Rb2SeCl4IBr (No. 107), +0.75% shear strain between [100] and [001] by DD-r2SCANH => calculated lowest direct bandgap 3.566 eV
CrIr3 (No. 10) by HSE06 (remark: not the ground state) => ΔEf -0.12 eV atom⁻¹
Hf4AuSnN2 (No. 187) by r2SCAN+rVV10 => volume per atom 16.1 Å³/atom
LuScTa2O8 (No. 5) by PBEsol => volume per atom 11.3 Å³/atom
BaAg2GeSi (No. 42) by r2SCAN => length of lattice vector a 6.499 angstrom, length of lattice vector b 6.498 angstrom, density 6.737 g/cm^3, mean distance to the closest neighbouring atom 2.730 angstrom, mean separation ⟨d⟩ between barium and its 16 closest neighbors 3.488 angstrom
Ta3NbCo4Ge4 (P-43m), +1% uniaxial strain along [110], other dimensions held by HSE06 => lowest zone-center optical phonon frequency (negative if imaginary) 118.2 1/cm
ordered HfGa0.5Al1.5 (No. 166) by HSE06 (remark: doubtful: it includes the strain energy of another functional's geometry) => ΔEf -0.49 eV atom⁻¹
Cd4ZnS3Se2 (No. 44) by GLLB-SC => calculated lowest direct bandgap 1.721 eV
SrHgSi (No. 194), +2.4% uniaxial strain along [0001] by SOGGA => lowest zone-center optical phonon frequency (negative if imaginary) 49.41 1/cm
MgH4O2Br2 (No. 12) by r2SCAN => static k value 5.0
Be3CdS2Se2 (No. 160) by PBEsol => electron effective mass 0.38 m0
LiCu6Ge (P-6m2) by r2SCAN-L (remark: doubtful: it includes the strain energy of another functional's geometry) => ΔEf -0.01 eV atom⁻¹
NiIn2 (No. 225) by LDA => lowest zone-center optical phonon frequency (negative if imaginary) 146.0 1/cm
wurtzite beryllium sulfide (No. 186), at 8 GPa by mBEEF => volume per atom 13.4 Å³/atom
TaNb2Pd6Al3 (Cmmm) by PBEsol => average DOS within approximately ±0.4 eV of the Fermi level 0.599 states/eV per atom, highest zone-center phonon frequency of the computed cell 336.2 1/cm, ΔE_mix vs. P4/mmm NbPd2Al and P4/mmm TaPd2Al -0.642 meV atom⁻¹
Nb3CrRu4 (No. 229) by PET-OMat-S (machine-learned potential) (remark: without LO-TO splitting) => ω_max(Γ) 233 1/cm
BiAlSb2S6 (R3m) by HSE06+D3(BJ) => lowest zone-center optical phonon frequency (negative if imaginary) 23.71 1/cm
hexagonal-diamond germanium (No. 194), -1% uniaxial strain along [1-100] by MACE-MPA-0 (machine-learned potential) (remark: without LO-TO splitting) => ω_max(Γ) 277 1/cm; vs observed: unstrained Ge (4-layer polytype, P63/mmc): highest zone-centre phonon = 299 cm⁻¹ (powder, Raman)
NdInOSe2 (No. 129) by PBEsol => magnetization M 0.58 μ_B/atom
molybdenum diphosphide (MoP2) (No. 36), +2.25% shear strain between [001] and [010] by PBEsol (remark: doubtful) => electron-phonon interaction constant lambda 0.181, electronic mean free path at T = 300 K 16.30 nm
ordered Ga0.5Al0.5P (No. 160), +1.5% biaxial strain in the (0001) plane, other dimensions held by N12 (remark: without LO-TO splitting) => ω_max(Γ) 436 1/cm
HfNi5 (No. 65), -3% biaxial strain in the (100) plane by PBEsol (remark: doubtful: the average over energy may be far from the value at the Fermi level itself, and can even change the other way) => average DOS within approximately ±0.2 eV of the Fermi level 0.950 states/eV per atom
CsRbK2I4 (No. 10) by HSE06 => ΔEf -1.71 eV atom⁻¹
Fr2CdH4 (No. 139), +1.8% shear strain between [001] and [110] by HISS => lowest zone-center optical phonon frequency (negative if imaginary) -205.0 1/cm